At the G₀W₀@r2SCAN level, Sn3O4 (space group No. 14) shows a calculated G0W0 band gap of 3.06 eV. When Sn3O4 (P21/c) is measured, the band gap is 2.61 eV (nanostructure, diffuse reflectance).
According to G₀W₀@r2SCAN, Cs2LiAlAs2 (space group Cmce) has a calculated G0W0 band gap of 2.40 eV.
At the G₀W₀@r2SCAN level, Mg3Nb6O11 (space group No. 164) shows a calculated G0W0 band gap of 1.20 eV.
At the G₀W₀@r2SCAN level, Ba3H2Si2O6 (space group No. 31) shows a calculated G0W0 band gap of 7.69 eV.